{"compound": "Ba2NiC2", "space_group": "P-3m1", "method": "r2SCAN", "magnetic moment per atom [μB/atom]": 0.24}
{"compound": "TiCrN", "space_group": "P4/nmm, no. 129", "system": "double counting: following, bands: pbesol, kelvin: 600", "method": "PBEsol+DMFT at 600 K, paramagnetic", "E_g (DMFT, paramagnetic) [eV]": 0.0, "DMFT mass renormalization": 1.30, "DMFT Sommerfeld coefficient per mole of formula units [mJ/(mol K²)]": 6.6, "largest screened local moment along one axis from paramagnetic DMFT [μB]": 0.30, "maximum instantaneous local moment along a single axis (DMFT) [μB]": 2.02}
{"compound": "Pd3Ni2", "space_group": "I4/mmm, no. 139", "system": "u: 4.1, double counting: fixed, bands: pbesol, kelvin: 600", "method": "PBEsol+DMFT at 600 K with U = 4.1 eV and a fixed double counting, paramagnetic", "E_g (DMFT, paramagnetic) [eV]": 0.0, "DMFT mass renormalization": 1.56, "DMFT Sommerfeld coefficient per mole of formula units [mJ/(mol K²)]": 58.3, "largest screened local moment along one axis from paramagnetic DMFT [μB]": 0.50, "maximum instantaneous local moment along a single axis (DMFT) [μB]": 1.12}
{"compound": "IrBi6O12", "space_group": "P-1, no. 2", "method": "HSE06", "calculated electronic band gap [eV]": 1.44}
{"compound": "Rb3AsTeSeS2", "space_group": "Pnma, no. 62", "method": "HSE06", "magnetic moment per atom [μB/atom]": 0.00}
{"compound": "NiBaTe3", "space_group": "P21/c, no. 14", "method": "r2SCAN", "calculated electronic band gap [eV]": 0.00}
{"compound": "VSrN2", "space_group": "P4/nmm, no. 129", "method": "r2SCAN", "E_f [eV/atom]": -1.26}
{"compound": "MnO", "space_group": "P63/mmc", "method": "r2SCAN+U", "calculated minimum direct band gap [eV]": 1.73}
{"compound": "tetragonal MnLiO2", "space_group": "I41/amd, no. 141", "expt.": "volume 9.22 Å³/atom (diffraction)", "method": "r2SCAN+U", "volume [Å³/atom]": 9.2}
{"compound": "BiSbCl8", "space_group": "Pnma, no. 62", "method": "rev-vdW-DF2", "magnetic moment per atom [μB/atom]": 0.00}
{"compound": "MgBeH4", "space_group": "Pnma", "method": "r2SCAN", "remark": "the crystal is unstable", "ΔE for H2 release [eV per molecule]": 0.20}
{"compound": "Mg2NiP2", "space_group": "P21/m", "method": "r2SCAN+rVV10", "E_f [eV/atom]": -0.55}
{"compound": "BiGdO3", "space_group": "R-3, no. 148", "method": "a test of r2SCAN's magnetic order (no splitting calculated)", "remark": "not an altermagnet", "mean altermagnetic spin-splitting energy calculated with the HSE06 hybrid functional [eV]": 0.000}
{"compound": "Cu4OI2", "space_group": "Cmme, no. 67", "method": "r2SCAN+rVV10", "magnetic moment per atom [μB/atom]": 0.00}
{"compound": "(11-20)-oriented MnZnCaN2 surface", "space_group": "P3m1, no. 156", "method": "r2SCAN", "surface energy [J/m²]": 1.52}
{"compound": "Sn4Mn9Nb5TiGe", "space_group": "I-4, no. 82", "method": "r2SCAN", "magnetic moment per atom [μB/atom]": 1.27}
{"compound": "Zn2Sc2O5", "space_group": "Cc", "method": "r2SCAN", "volume [Å³/atom]": 11.6}
{"compound": "SnIn2O5", "space_group": "P-1, no. 2", "system": "non-spin-polarized", "method": "r2SCAN+rVV10", "volume [Å³/atom]": 12.3}
{"compound": "AlMnO3", "space_group": "P-1, no. 2", "method": "r2SCAN+U", "volume [Å³/atom]": 9.4}
{"compound": "Pd5Si2F2", "space_group": "I4/mmm, no. 139", "method": "r2SCAN", "E_f [eV/atom]": -1.04}
{"compound": "YGe3N5", "space_group": "P21, no. 4", "method": "r2SCAN", "E_f [eV/atom]": -0.51}
{"compound": "BaZrNbSe5", "space_group": "P1", "method": "r2SCAN", "crystallographic density D_x [g/cc]": 5.12, "formation energy ΔE_cp relative to the most competing phases [meV/atom]": 31, "atomisation energy per atom [eV/atom]": 4.91}
{"compound": "TcAs4", "space_group": "Cc", "method": "HSE06", "calculated minimum direct band gap [eV]": 1.43, "calculated band gap including spin-orbit coupling [eV]": 0.95, "crystallographic density D_x [g/cc]": 6.92, "formation energy ΔE_cp relative to the most competing phases [meV/atom]": -14}
{"compound": "ScTi3CoPd11", "space_group": "Amm2", "method": "r2SCAN", "volume [Å³/atom]": 14.8}
{"compound": "(0001)-oriented 1T-CoSe2 surface", "system": "non-spin-polarized", "method": "r2SCAN+rVV10", "WF [eV]": 5.81}
{"compound": "YbTm2S4", "space_group": "Pnma, no. 62", "system": "U: 5, valence: 2, element: Yb", "method": "r2SCAN+U, with Yb²⁺ and U = 5 eV", "remark": "with that U on Yb alone", "top of the occupied 4f states (r2SCAN+U) [eV]": 0.9}
{"compound": "Mo2SiO6", "space_group": "P21, no. 4", "method": "r2SCAN", "remark": "the magnetic order is undecided", "maximum atomic magnetic moment μ_max [μB]": 0.10, "saturation magnetisation μ_0M_s [T]": 0.00, "magnitude of the spin polarization at the Fermi level [%]": 1, "lowest energy among non-FM spin configurations, referenced to FM [meV per magnetic atom]": 0.0}
{"compound": "Ni3Sr6O11", "space_group": "Immm, no. 71", "method": "r2SCAN", "volume [Å³/atom]": 13.3}
{"compound": "WP2Se7", "space_group": "C2, no. 5", "method": "r2SCAN+rVV10", "E_f [eV/atom]": -0.18}
{"compound": "Sc2GeS5", "space_group": "Cmmm, no. 65", "method": "r2SCAN+rVV10", "magnetic moment per atom [μB/atom]": 0.00}
{"compound": "AlInO", "space_group": "Pm, no. 6", "method": "r2SCAN", "E_f [eV/atom]": -1.77}
{"compound": "VGaSc2N2", "space_group": "P63/mmc, no. 194", "method": "r2SCAN", "magnetic moment per atom [μB/atom]": 0.00}